1. Hf(OH)N [#62]: r²SCAN+D4 mean atomic volume 10.4 Å³ per atom
2. K₂PdS₂ [#71]: optB86b-vdW mean atomic volume 23.7 Å³ per atom
3. CoWCl₅ [#160]: r²SCAN+U mean atomic volume 29.7 Å³ per atom
4. Cs₃Pb₃Bi [#2]: r2SCAN mean atomic volume 51.2 Å³ per atom
5. Hg2Ni3F15 [P1]: r²SCAN+U mean atomic volume 12.4 Å³ per atom
6. Cd(CN)₂ [#12]: r2SCAN mean atomic volume 18.1 Å³ per atom
7. V₅Pd [#216]: PBE mean atomic volume 14.1 Å³ per atom
8. S₄I [#13]: r²SCAN+D4 mean atomic volume 30.8 Å³ per atom
9. Rb₅Nb₄VO₁₅ [#1]: r2SCAN mean atomic volume 16.0 Å³ per atom
10. MnP-type PtGe: r2SCAN mean atomic volume 16.4 Å³ per atom; vs lab value: volume = 16.08 Å³/atom (diffraction)
11. K2PdCl4 [P4/mmm]: HSE06+D3 mean atomic volume 27.7 Å³ per atom; vs lab value: volume = 28.77 Å³/atom (diffraction)
12. NaLi₂In₃Sn₃ [#44]: r2SCAN mean atomic volume 26.4 Å³ per atom
13. I [#225]: PBE mean atomic volume 35.0 Å³ per atom; vs lab value: I (Cmce): volume = 41.15 Å³/atom (100 K, diffraction)
14. HfSnO₄ [#30]: r²SCANh mean atomic volume 12.0 Å³ per atom
15. CsInCl₃ [#225]: r2SCAN mean atomic volume 33.4 Å³ per atom
16. corderoite (Hg₃S₂Cl₂): PBE mean atomic volume 27.8 Å³ per atom; vs lab value: volume = 25.52 Å³/atom (diffraction)
17. GeICl₂ [#12]: rev-vdW-DF2 mean atomic volume 35.7 Å³ per atom
18. LaMnSi₃ [#107]: r2SCAN mean atomic volume 18.1 Å³ per atom
19. Cu₂HgI₄ [#121]: r²SCAN+rVV10 mean atomic volume 32.2 Å³ per atom; vs lab value: Cu2HgI4 (P-42m): volume = 32.40 Å³/atom (diffraction)
20. SrPrNiO₄ [#65]: r2SCAN mean atomic volume 12.8 Å³ per atom
21. LiCaCo₂B₂ [#65]: r2SCAN mean atomic volume 11.9 Å³ per atom
22. Tl₂Se [#164]: vdW-DF-cx mean atomic volume 31.2 Å³ per atom
23. FeCoBe₄ [#216]: r2SCAN mean atomic volume 8.6 Å³ per atom
24. PuMnH₈ [#126]: r2SCAN mean atomic volume 7.1 Å³ per atom